DFT results

## MnNiPt6 [P4/mmm, no. 123]
LDA results
electronic DOS in a window of about ±0.2 eV centered on the Fermi energy: 1.321 states/eV per atom
degree of spin polarisation around EF: 11.53 %
highest spin magnetic moment among all atomic sites: 3.491 μB
magnetocrystalline anisotropy energy (positive for an easy axis): -0.294 meV atom⁻¹
MAE per unit volume (positive for easy-axis anisotropy): -3.391 MJ/m³
orbital magnetic moment μL of the most magnetic species: 0.065 μB

## WIrNi2 [I4/mmm]
r²SCAN results
remark: doubtful: the average over energy may be far from the value at the Fermi level itself, and can even change the other way
electronic DOS in a window of about ±0.2 eV centered on the Fermi energy: 0.776 states/eV per atom

## Fe2Pd3Ni3 [Pmmm]
PBEsol+SOC results
electronic DOS in a window of about ±0.2 eV centered on the Fermi energy: 0.808 states/eV per atom
highest spin magnetic moment among all atomic sites: 3.063 μB
maximum on-site orbital magnetic moment (absolute value): 0.064 μB

## OZr3 [P6_322, no. 182], biaxially strained by +0.5% in the (0001) plane
optB86b-vdW results
electronic DOS in a window of about ±0.2 eV centered on the Fermi energy: 0.717 states/eV per atom

## C2GeNi4Sc2Si [Amm2, no. 38]
PBEsol results
remark: doubtful: the average over energy may be far from the value at the Fermi level itself, and can even change the other way
electronic DOS in a window of about ±0.2 eV centered on the Fermi energy: 0.727 states/eV per atom

## Nb2PtW [Amm2, no. 38], in the WMo2Pt lattice
PBEsol results
remark: doubtful: a control may not isolate what it is meant to, or may not be quite as described
electronic DOS in a window of about ±0.2 eV centered on the Fermi energy: 0.884 states/eV per atom

## Co2Al2Si [P-3m1]
SCAN results
electronic DOS in a window of about ±0.2 eV centered on the Fermi energy: 0.588 states/eV per atom

## Hf5Pt4Au [P4/mmm]
r²SCAN results
electronic DOS in a window of about ±0.2 eV centered on the Fermi energy: 0.807 states/eV per atom

## C2Cr3N3Ta2 [P3m1, no. 156], biaxially strained by -2.25% in the (0001) plane
WC results
electronic DOS in a window of about ±0.2 eV centered on the Fermi energy: 0.242 states/eV per atom

## SnReSSe3 [Pm]
PBEsol results
electronic DOS in a window of about ±0.2 eV centered on the Fermi energy: 0.591 states/eV per atom
degree of spin polarisation around EF: 31.04 %
highest spin magnetic moment among all atomic sites: 0.836 μB

## Al2Ir3Mo [P4/mmm, no. 123]
HSE06 results
electronic DOS in a window of about ±0.2 eV centered on the Fermi energy: 0.129 states/eV per atom

## Fe4CoPd2Ni [I4/mmm], +2.4% biaxial strain in the (001) plane, other dimensions held
HSE06 results
electronic DOS in a window of about ±0.2 eV centered on the Fermi energy: 0.349 states/eV per atom
degree of spin polarisation around EF: -54.00 %
highest spin magnetic moment among all atomic sites: 3.331 μB

## CrHf2Mn [Fm-3m, no. 225], uniaxial strain ε = -1% along [111]
r2SCAN+SOC results
electronic DOS in a window of about ±0.2 eV centered on the Fermi energy: 0.650 states/eV per atom
highest spin magnetic moment among all atomic sites: 2.685 μB
maximum on-site orbital magnetic moment (absolute value): 0.091 μB

## AuIn2Ti3 [P4/mmm, no. 123], biaxially strained by -3% in the (001) plane
WC results
electronic DOS in a window of about ±0.2 eV centered on the Fermi energy: 1.016 states/eV per atom

## Na2Sc2As2O [I4/mmm]
r2SCAN+rVV10 results
electronic DOS in a window of about ±0.2 eV centered on the Fermi energy: 0.067 states/eV per atom

## 1T-MoS2 [P-3m1, no. 164], pressure: 4 GPa
r2SCAN+D3(BJ) results
electronic DOS in a window of about ±0.2 eV centered on the Fermi energy: 0.382 states/eV per atom
Fermi-surface average of vF: 4.226 10⁵ m/s

## Ag2AuSn4 [C2/m, no. 12], biaxially strained by -1.5% in the (001) plane
vdW-DF2 results
electronic DOS in a window of about ±0.2 eV centered on the Fermi energy: 0.379 states/eV per atom

## GeSeTe, two-dimensional (2D) nanosheet, +0.5% in-plane biaxial strain
SOGGA results
electronic DOS in a window of about ±0.2 eV centered on the Fermi energy: 0.549 states/eV per atom
total energy per atom referenced to zero strain: 0.360 meV atom⁻¹
mean in-plane 2D stress (positive = tensile): 0.407 N/m

## HfTa2Te6 [C2/m, no. 12], pressure: 2 GPa
LDA results
electronic DOS in a window of about ±0.2 eV centered on the Fermi energy: 0.554 states/eV per atom

## Ta2V3W [R-3m, no. 166]
HSE06 results
electronic DOS in a window of about ±0.2 eV centered on the Fermi energy: 0.253 states/eV per atom
Voigt–Reuss–Hill shear modulus: 99.70 GPa
VRH Young's modulus: 263.1 GPa
elastic modulus C11: 370.2 GPa
elastic modulus C12: 178.3 GPa
elastic modulus C13: 176.4 GPa

## PdNi3Ge2 [P4mm]
SCAN results
electronic DOS in a window of about ±0.2 eV centered on the Fermi energy: 0.191 states/eV per atom

## Al4CeGa2Ir [P4/mmm, no. 123], [110], [001] shear strain component = +4.5%
optB88-vdW results
electronic DOS in a window of about ±0.2 eV centered on the Fermi energy: 1.008 states/eV per atom

## Al3Co2 [P-3m1, no. 164]
WC results
electronic DOS in a window of about ±0.2 eV centered on the Fermi energy: 0.781 states/eV per atom

## Sc3RhNi2Ge3 [Amm2], +4.5% shear strain between [001] and [010]
PBEsol results
electronic DOS in a window of about ±0.2 eV centered on the Fermi energy: 0.503 states/eV per atom
total energy per atom referenced to zero strain: 7.734 meV atom⁻¹
shear stress τ: 3.556 GPa

## HgAsP [C2]
HSE06 results
electronic DOS in a window of about ±0.2 eV centered on the Fermi energy: 0.233 states/eV per atom

## Bi3Hg4K [P4/mmm, no. 123], biaxially strained by -3% in the (001) plane
OFR2 results
remark: doubtful
electronic DOS in a window of about ±0.2 eV centered on the Fermi energy: 0.439 states/eV per atom

## Cu2Si2U [I4/mmm, no. 139]
HSE06 results
electronic DOS in a window of about ±0.2 eV centered on the Fermi energy: 0.295 states/eV per atom
degree of spin polarisation around EF: 46.69 %
highest spin magnetic moment among all atomic sites: 2.463 μB
lab value: ordered moment 2 μB (for U, neutron powder diffraction)

## AsCa2PPbSn [P4mm, no. 99], biaxially strained by +3% in the (001) plane
HSE06 results
electronic DOS in a window of about ±0.2 eV centered on the Fermi energy: 0.224 states/eV per atom
total energy per atom referenced to zero strain: 17.07 meV atom⁻¹
average in-plane normal stress (+ tensile, − compressive): 3.037 GPa

## CoMn [P3m1]
LDA results
electronic DOS in a window of about ±0.2 eV centered on the Fermi energy: 1.463 states/eV per atom
Fermi-surface average of vF: 2.386 10⁵ m/s
degree of spin polarisation around EF: -0.07 %
highest spin magnetic moment among all atomic sites: 1.163 μB

## TiMnAg6 [P4/mmm], on the lattice of TiMnPd6
BEEF-vdW results
electronic DOS in a window of about ±0.2 eV centered on the Fermi energy: 0.797 states/eV per atom
degree of spin polarisation around EF: -6.99 %
highest spin magnetic moment among all atomic sites: 4.034 μB

## Al5Co4Mo [P4/mmm, no. 123], biaxially strained by +2.4% in the (001) plane, cell otherwise fixed
HSE06 results
electronic DOS in a window of about ±0.2 eV centered on the Fermi energy: 0.304 states/eV per atom
total energy per atom referenced to zero strain: 19.63 meV atom⁻¹
average in-plane normal stress (+ tensile, − compressive): 10.41 GPa

## NiTi [P4/nmm, no. 129]
r²SCAN results
electronic DOS in a window of about ±0.2 eV centered on the Fermi energy: 1.205 states/eV per atom
Fermi-surface average of vF: 2.203 10⁵ m/s